Calculated properties

1. rhombohedral MoSiC2 (No. 160), neutral C-on-Mo antisite defect, 28-atom supercell, elemental reference states: DFT-r2SCAN defect formation energy 1.90 eV
2. trigonal TiNbCAs (No. 164), (11-20)-oriented surface, thickness t = 6.5 Å: optB88-vdW workfunction 4.17 eV
3. triclinic In7PAs4Sb2 (No. 1): DFT-PBEsol theoretical energy gap between occupied and unoccupied states 0.000 eV
4. hexagonal HfMoS2Te2 (No. 187): r²SCAN+rVV10 mean density of states in a window of roughly ±0.4 eV centred on E_F 0.484 states/eV per atom
5. Sc2Zn2Al (P4/mbm): PET-OMAD-S (machine-learned potential) E_f -0.40 eV/atom
6. monoclinic Sn6Se5 (tin selenide) (No. 12): DFT-r2SCAN Se–neighbour distance averaged over the 6 closest atoms 3.010 Å
7. hexagonal Hf-Ni-Ga compound HfNiGa (No. 189), (10-10)-oriented surface, thickness t = 11.8 Å: r²SCAN+SOC workfunction 4.07 eV
8. orthorhombic ordered W0.5Mo0.5Se0.5Te1.5 (No. 31), free-standing 2D crystal, layer count 1: MVS (remark: doubtful) E_vac − E_CBM 4.13 eV
9. Cd5S3Se2 (C2): DFT-r2SCAN lattice parameter a 13.36 Å, length of lattice vector b 5.980 Å, cell parameter along the c axis 9.450 Å
10. Mn4GaAl5 (C2/m), (100) surface, 5.9 Å film: DFT-HSE06 mean density of states in a window of roughly ±0.2 eV centred on E_F 0.311 states/eV per atom, spin polarization ratio near the Fermi energy -6.83 %, largest single-site spin moment (m_max) 4.311 μB
11. monoclinic Ba2TaN3 (barium tantalum nitride) (No. 15): DFT-HSE06 average volume per atom 20.2 Å³/atom
12. monoclinic Rh-Au-Ga compound RhAuGa3 (No. 12): optB88-vdW theoretical E_g 0.00 eV
13. ordered chalcopyrite ZnSnP2, Se incorporated on the Sn sublattice, 1 out of 10: DFT-r2SCAN lattice parameter a 5.652 Å, cell parameter along the c axis 11.33 Å, avg. dopant–NN distance (4 neighbors) 2.556 Å, relative change in mean atomic volume 0.044 %
14. tetragonal Ta-Cu-Zn compound TaCu3Zn2 (No. 123): DFT-HSE06 mean density of states in a window of roughly ±0.4 eV centred on E_F 0.323 states/eV per atom
15. tetragonal ordered W0.6Mo0.4Si2 (No. 139), Sb incorporated on the Si sublattice (site 2 of 5), doped with 5% antimony: DFT-r2SCAN mean density of states in a window of roughly ±0.4 eV centred on E_F 0.141 states/eV per atom
16. cubic Zn-In-Sn compound ZnInSn (No. 216), (110)-oriented surface, thickness t = 18.6 Å: DFT-r2SCAN mean nearest-neighbor separation 2.843 Å, film thickness t from the outermost nuclear positions 16.64 Å, smallest interatomic separation 2.795 Å
17. cubic ordered Hf0.5Zr0.5V2 (No. 216), Ta incorporated on the Hf sublattice, 1 out of 4: DFT-r2SCAN mean density of states in a window of roughly ±0.4 eV centred on E_F 1.885 states/eV per atom
18. tetragonal Hf3Si2 (hafnium silicide) (No. 127), Lu incorporated on the Hf sublattice (4-fold site), 1 out of 24: DFT-HSE06 substitutional energy 0.75 eV
19. WIr3Co2 (C2/m), (110) surface, 10.1 Å film: DFT-PBEsol workfunction 4.84 eV
20. tetragonal SnS (tin sulfide) (No. 87), (100)-oriented surface, thickness t = 16.6 Å: DFT-HSE06 ionization potential (IP) 5.52 eV; vs experiment: SnS (orthorhombic (GeS-type, Pnma)): ionisation energy 4.87 eV ((100) face, XPS secondary cut-off)
21. rhombohedral Pd2Te3 (palladium telluride) (No. 167), Br incorporated on the Te sublattice, 1 out of 18: MS-PBEl mean density of states in a window of roughly ±0.4 eV centred on E_F 0.506 states/eV per atom
22. monoclinic TaMoS3Te (No. 10), free-standing 2D crystal, layer count 1: r²SCAN+SOC (remark: doubtful: it includes the strain energy of another functional's geometry) E_f -0.86 eV/atom
23. 6R-TaS2, Te incorporated on the Ta sublattice (site 2 of 2), 1 out of 8: optB86b-vdW mean density of states in a window of roughly ±0.4 eV centred on E_F 0.443 states/eV per atom
24. La5Si2Sb (Fmmm), neutral La vacancy (site 1 of 3), 32-atom cell: vdW-DF3-opt1 (remark: doubtful: the cells may differ in a second way, such as a distortion that only some of them made, so their differences needn't come from the stated change) mean density of states in a window of roughly ±0.4 eV centred on E_F 1.165 states/eV per atom
25. cubic Ti-Mn-Fe-Al compound TiMnFeAl (No. 216), (110)-oriented surface, thickness t = 6.2 Å: DFT-r2SCAN (remark: doubtful) magnetic moment 0.98 Bohr magnetons per atom
26. LaCu2P2 (I4/mmm), (100) surface, 11.6 Å film: EV93 theoretical E_g 0.00 eV
27. trigonal Ta5Nb5C2N3 (No. 156), W incorporated on the Ta sublattice (site 1 of 5), doped with 20% tungsten: rMGGAC mean density of states in a window of roughly ±0.4 eV centred on E_F 0.389 states/eV per atom
28. CsYbI3 (Pnma), (001) surface, 8.3 Å film: DFT-HSE06 (remark: 4f levels left out) theoretical minimum direct band gap 4.777 eV
29. AgCuCdGeSe4 (I-4), Ga substituting for Cd, 1 in 4: DFT-PBEsol substitutional energy 0.37 eV
30. Hf2GaAl3 (R-3m), neutral Al-on-Hf antisite, 24-atom cell: DFT-PBEsol mean density of states in a window of roughly ±0.4 eV centred on E_F 0.385 states/eV per atom
31. orthorhombic Ir-Rh-In compound IrRh2In3 (No. 65), (010)-oriented surface, thickness t = 6.6 Å: DFT-HSE06 mean density of states in a window of roughly ±0.2 eV centred on E_F 0.374 states/eV per atom
32. tetragonal ordered Cd0.6Zn0.4Te (No. 119), (100)-oriented surface, thickness t = 4.5 Å: DFT-r2SCAN E_vac − E_CBM 3.13 eV